Calculated properties

copper diphosphide in P21/c, (001) surface, 3.4 Å film by MACE-MPA-0 (machine-learned potential) => specific surface energy 0.72 J/m^2
SrPd2GeP in I4mm, neutral antisite phosphorus on the palladium sublattice (P_Pd), 25-atom cell, from the pure elements by PBEsol => energy of formation 1.60 eV
Mg3PdCu in Cmcm by r2SCAN => a-axis length 4.476 Å, b 16.81 Å, cell parameter along the c axis 4.474 Å, calculated density 4.793 g cm⁻³, nearest-neighbor distance averaged over all atoms 2.702 Å, minimum interatomic distance 2.692 Å
eta-AuSn4 in Ccce, (010) surface, 17.6 Å film by PBEsol (remark: doubtful) => average DOS within approximately ±0.2 eV of the Fermi level 0.498 states/eV per atom
VRh3 in Pm-3m, antimony atom occupying a rhodium lattice site (Sb_Rh), 1 in 24 by OFR2 => average DOS within approximately ±0.4 eV of the Fermi level 0.802 states/eV per atom
YAgSSe in R-3m by PET-MAD-S 1.6 (machine-learned potential) => formation energy per atom -1.48 eV atom⁻¹
In4GaP4As in I-4m2, (100) surface, 8.2 Å film by HISS+SOC => electron affinity (EA) 3.80 eV
RbMgMnCl6 in C2, (100) surface, 9.8 Å film by HSE06 => magnetic moment 0.44 μB per atom
Mn2FeSi in I4/mmm, aluminum atom occupying a silicon lattice site (Al_Si), 1 in 8 by SOGGA (remark: doubtful) => average DOS within approximately ±0.4 eV of the Fermi level 0.948 states/eV per atom, spin polarisation in the vicinity of the Fermi level 74.64 %, total spin moment per cell 15.07 μB, maximum local spin moment 2.401 μB
Sr8Cu7Pd in P-6m2, far pair by r2SCAN => a-axis length 8.623 Å, cell parameter along the c axis 15.69 Å, shortest Pd–Pd distance 4.979 Å
AlIn2GaSe2S2 in Cm by PET-MAD-S 1.6+D3(BJ) (machine-learned potential) => formation energy per atom -0.73 eV atom⁻¹
Ba4Pd3Cu in Pmm2 by HSE06 => average DOS within approximately ±0.4 eV of the Fermi level 0.405 states/eV per atom
Ga6AlP2As5 in Cm, germanium atom occupying a gallium lattice site (Ge_Ga) (site 6 of 6), 1 in 12 by SG4 => calculated largest energy gap near the Fermi level 0.637 eV, calculated E_gap (HOMO-LUMO) 0.000 eV
Pd5HgAs in P4/mmm, copper atom occupying a palladium lattice site (Cu_Pd) (12-fold site), 1 in 20 by r2SCAN+rVV10 => average DOS within approximately ±0.4 eV of the Fermi level 0.335 states/eV per atom
Rh5Ge2Si in Pbam, In substituting for Si, 1 in 4 by r2SCAN => a-axis length 5.430 Å, b 10.38 Å, cell parameter along the c axis 3.990 Å, mean distance between the dopant and its 8 nearest neighbours 2.631 Å, relative change in volume per atom 1.792 %
MgRuGa in I4mm by PET-MAD-S 1.6 (machine-learned potential) => bulk modulus B_0 82 GPa
UV2O6 in C2/m by PBEsol => magnetic moment 0.44 μB per atom
Ni2SnSb in P-6m2, neutral vacant antimony site (Va_Sb), 32-atom cell by optB86b-vdW => average DOS within approximately ±0.4 eV of the Fermi level 0.533 states/eV per atom
Sr2Cu2HfSe5 in C2/m by r2SCAN+SOC (remark: doubtful: it includes the strain energy of another functional's geometry) => formation energy per atom -1.45 eV atom⁻¹
stannite copper zinc germanium selenide, niobium atom occupying a copper lattice site (Nb_Cu), 1 in 8 by r2SCAN+SOC (remark: doubtful: it includes the strain energy of another functional's geometry) => substitutional energy 1.39 eV
Ru3CuAl4 in Pmmm, neutral antisite aluminum on the ruthenium sublattice (Al_Ru) (8-fold site), 32-atom cell by r2SCAN => average DOS within approximately ±0.4 eV of the Fermi level 0.296 states/eV per atom
In4Al3P7 in R3m, neutral vacant indium site (Va_In) (site 4 of 4), 42-atom cell, from the pure elements by r2SCAN+D4 => energy of formation 4.38 eV
cubic perovskite BaFeO3 by r2SCAN => magnetic moment 0.80 μB per atom [experimental value: saturation moment per atom 0.7 μB (cubic perovskite, powder, in a saturating field, magnetisation)]
Y2Ag2ZrTiS8 in C2/m by r2SCAN => onset of the high-absorption region (α ≥ 10/μm) 1.807 eV, spectral reflectance at 589 nm 34.80 %, index of refraction n for 589 nm light 3.567, optical constant k at λ = 589 nm 1.013, index of refraction n for 193 nm light 2.168, optical constant k at λ = 193 nm 1.465